## Hf2Ti2Cr3N7 [R3m]
MACE-MPA-0 (machine-learned potential) results
C44: 112.6 GPa
Voigt-Reuss-Hill Poisson ratio ν_VRH: 0.308
isotropic aggregate VP: 6.516 km/s
transverse elastic wave velocity in the polycrystal: 3.434 km/s
Debye temperature (elastic): 537.4 K

## Fe₂LaSi₂N [Cmmm]
MACE-MPA-0 (machine-learned potential) results
remark: not the ground state; doubtful
cell volume per atom: 14.0 Å^3/atom

## Mn₄P₂O₉ [Pnma]
HSE06 results
magnetic moment per atom: 1.33 Bohr magnetons per atom

## Mo₃TiSe₆Te₂ [Imm2], 8 GPa
r2SCAN+D3(BJ) results
cell volume per atom: 19.5 Å^3/atom

## delafossite CuLaO₂
PET-MAD-S 1.6+D3(BJ) (machine-learned potential) results
cell volume per atom: 17.8 Å^3/atom
expt.: volume = 18.10 Å³/atom (diffraction)

## YReCo4 [F-43m]
r2SCAN results
volumetric mass density: 10.28 g/cm³
average distance from each atom to its closest neighbor: 2.573 Å
length of lattice vector a: 6.912 Å
mean bond length between the Co site and its 6 nearest neighbours: 2.444 Å

## Al₃PtTi₂ [P6₃/mmc]
vdW-DF-C09 results
remark: doubtful: it includes the strain energy of another functional's geometry
ΔEf: -0.65 eV/atom

## Ag₂SrSiO₃Se [P1]
PBEsol results
remark: doubtful: it relaxed to a cell whose proportions differ from the given one's by over 8%
average electron effective mass: 0.24 m0

## In8As7Sb [P-4m2], +2.4% biaxial strain in the (001) plane
HSE12 results
remark: doubtful: the k-mesh, or the interpolation on it, may be too coarse
E(ε) − E(0): 10.07 meV atom⁻¹
mean in-plane normal stress in the tension-positive convention: 2.131 GPa

## Au₂SrS₂ [P3̄m1]
r2SCAN50 results
calculated electronic band gap: 2.43 eV

## IrCo₂TiSi₅ [P3m1], +1% equibiaxial strain in (0001)
r2SCAN results
density of states N(E) averaged over approximately EF ± 0.2 eV: 0.482 states/eV per atom
E(ε) − E(0): 2.206 meV atom⁻¹
mean in-plane normal stress in the tension-positive convention: 2.563 GPa

## Rh₂V₅Ta [P4̄m2]
HSE06 results
calculated electronic band gap: 0.00 eV